First-principles data

HgZnSSe (space group P3m1, no. 156), (10$\bar{1}$0) biaxial strain, ε = -2.4% by PBEsol → atomic volume 23.4 Å³ per atom
L12 Au$_3$Cu, (001) biaxial strain, ε = +1% by EAM (force field) → atomic volume 15.8 Å³ per atom [experiment: unstrained Au3Cu (Pm-3m): volume 15.76 Å³/atom (diffraction)]
Hg$_6$SeS$_2$Te$_3$ (space group P31m, no. 157), (10$\bar{1}$0) biaxial strain, ε = -2.25% by Stillinger-Weber (force field) → atomic volume 29.0 Å³ per atom
W$_2$MoN$_3$ (space group Amm2, no. 38) by MACE-MPA-0 (machine-learned potential) → atomic volume 9.8 Å³ per atom
SbBN$_2$ (space group P$\bar{6}$m2, no. 187) by LDA → atomic volume 11.6 Å³ per atom
AgBiO$_2$ (space group R$\bar{3}$m, no. 166) by SevenNet-0 (machine-learned potential) → atomic volume 19.0 Å³ per atom
Zn$_5$SSe$_2$Te$_2$ (space group R3m, no. 160), uniaxially strained by +1.2% along [11$\bar{2}$0] by PBE → atomic volume 25.4 Å³ per atom
mu-Nb$_6$Co$_7$, (0001) biaxial strain, ε = +3% by PET-OMat-S (machine-learned potential) → atomic volume 14.3 Å³ per atom
Ba$_2$ScGaO$_4$F$_2$ (space group I4/mmm, no. 139) by WC → atomic volume 13.6 Å³ per atom
SnSi$_3$O$_8$ (space group C2, no. 5), (001) biaxial strain, ε = -1% by PBE → atomic volume 16.1 Å³ per atom
BaTaO$_3$ (space group Pm$\bar{3}$m, no. 221) by LDA → atomic volume 13.2 Å³ per atom
In$_4$Ga$_2$As$_3$Sb$_3$ (space group Amm2, no. 38), at 3 gigapascals by PET-MAD-S 1.6 (machine-learned potential) → atomic volume 23.5 Å³ per atom
rock salt HgTe by PBEsol → atomic volume 27.1 Å³ per atom [experiment: HgTe (F-43m): volume 34.01 Å³/atom (diffraction)]
safflorite (CoAs$_2$) (space group Pnnm, no. 58) by PET-OMAD-S (machine-learned potential) → atomic volume 15.1 Å³ per atom [experiment: CoAs2 (P21/c): volume 15.42 Å³/atom (diffraction)]
Sc7InN8 (space group Cmmm) by PBE → atomic volume 11.7 Å³ per atom
Li$_4$AgF$_5$ (space group C2/m, no. 12), (001) biaxial strain, ε = -0.75% by PET-MAD-S 1.6+D3(BJ) (machine-learned potential) → atomic volume 9.4 Å³ per atom
Fe$_3$CoPtNi (space group P4mm, no. 99), (001) biaxial strain, ε = -0.5% by SevenNet-l3i5 (machine-learned potential) → atomic volume 11.8 Å³ per atom
tetragonal SrTiO$_3$ by PBEsol → atomic volume 11.8 Å³ per atom [experiment: volume 11.84 Å³/atom (diffraction)]
ScInSe$_3$ (space group P3m1, no. 156) by r2SCAN+D3(BJ) → atomic volume 27.7 Å³ per atom
Ba$_2$ScTaO$_6$ (space group Pmm2, no. 25) by PBE → atomic volume 14.4 Å³ per atom
ZrHfO$_4$ (space group P4/mmm, no. 123), at 10 gigapascals by PBE → atomic volume 10.5 Å³ per atom
Mg$_3$PdCu$_8$ (space group P$\bar{4}$m2, no. 115) by PBEsol → atomic volume 13.5 Å³ per atom
InN by SevenNet-0 (machine-learned potential) → atomic volume 16.1 Å³ per atom [experiment: volume 15.39 Å³/atom (diffraction)]
cubic perovskite LaAlO$_3$ by optB88-vdW → atomic volume 11.1 Å³ per atom [experiment: volume 11.08 Å³/atom (diffraction)]